First-principles data

Calculations on MgCu₃O₄ in I4mm, no. 107 with rev-vdW-DF2 yield a volume per atom of 12.1 A^3/atom.

With DFT (PBEsol), we obtain for TiMoN₂ in C2/m, no. 12 (+0.8% equibiaxial strain in (100)) a volume per atom of 9.7 A^3/atom.

With DFT (PBE), we obtain for Ba₂ZrTiO₆ in P4/mmm, no. 123 (uniaxially strained by -0.8% along [001]) a volume per atom of 14.0 A^3/atom.

Calculations on PrNi₉In₂ in P4/mbm, no. 127 with DFT (PBE) yield a volume per atom of 13.9 A^3/atom.

Calculations on Ta₂S₅ in Pmmn, no. 59 with DFT (PBE) yield a volume per atom of 31.5 A^3/atom.

Calculations on PbSi₂Ge₃ in P3m1, no. 156 with MACE-MPA-0 (machine-learned potential) yield a volume per atom of 24.7 A^3/atom.

With DFT (r2SCAN), we obtain for skutterudite-type NiSb₃ a volume per atom of 24.2 A^3/atom.

With DFT (PBEsol), we obtain for YAlSe₃ in R32, no. 155 (-2% equibiaxial strain in (0001)) a volume per atom of 23.7 A^3/atom.

With PET-OMAD-S+D3(BJ) (machine-learned potential), we obtain for wurtzite zinc selenide (+3% equibiaxial strain in (0001)) a volume per atom of 22.6 A^3/atom. In the lab, unstrained ZnSe (P63mc) shows a volume of 22.39 Å³/atom (diffraction).

Calculations on Ti₃MoN₂ in Imm2, no. 44 (-1% equibiaxial strain in (100)) with DFT (PBEsol) yield a volume per atom of 12.0 A^3/atom.

With CHGNet 0.3.0 (machine-learned potential), we obtain for Ga₃AsSb₂ in P3m1, no. 156 (+3% equibiaxial strain in (0001)) a volume per atom of 28.4 A^3/atom.

Calculations on monoclinic WO3 in P21/c (+3% biaxial strain in the (001) plane) with DFT (PBE) yield a volume per atom of 14.6 A^3/atom. Measurements on unstrained WO3 (P21/c) find a volume of 13.22 Å³/atom (diffraction).

With rev-vdW-DF2, we obtain for CoTe2 in P-3m1 a volume per atom of 22.3 A^3/atom. As measured, CoTe2 (Pnnm) has a volume of 21.60 Å³/atom (diffraction).

With DFT (PBEsol), we obtain for CuFeBr₄ in Cmmm, no. 65 a volume per atom of 24.0 A^3/atom.

Calculations on MoVS₃Te in P3m1, no. 156 (+1.2% equibiaxial strain in (0001)) with PBE+D3(BJ) yield a volume per atom of 18.6 A^3/atom.

With PET-OMat-S (machine-learned potential), we obtain for K₃NaAg₈ in P3m1, no. 156 a volume per atom of 24.2 A^3/atom.

With DFT (PBEsol), we obtain for Li₂TaNbO₆ in C2/c, no. 15 a volume per atom of 11.9 A^3/atom.

Calculations on Heusler LiNi₂Sn (+2% equibiaxial strain in (110)) with DFT (r2SCAN) yield a volume per atom of 13.4 A^3/atom. In experiments on unstrained LiNi2Sn (Fm-3m), the volume is 13.25 Å³/atom (diffraction).

Calculations on Ru₂Al₃ in I4/mmm, no. 139 with PET-MAD-S 1.6 (machine-learned potential) yield a volume per atom of 13.6 A^3/atom.

Calculations on CsRbO in F-43m with DFT (r2SCAN) yield a volume per atom of 28.4 A^3/atom.

Calculations on KMgP in P4/nmm, no. 129 with DFT (r2SCAN) yield a volume per atom of 24.9 A^3/atom.

With DFT (r2SCAN), we obtain for ZrSn₃C₄ in P4̄3m, no. 215 (uniaxially strained by +1.5% along [001]) a volume per atom of 16.3 A^3/atom.

Calculations on TaW₃Se₈ in Imm2, no. 44 with GFN1-xTB (tight binding) yield a volume per atom of 18.5 A^3/atom.

With DFT (PBEsol), we obtain for GeSi11C2 in R3m (+2.4% biaxial strain in the (0001) plane) a volume per atom of 17.9 A^3/atom.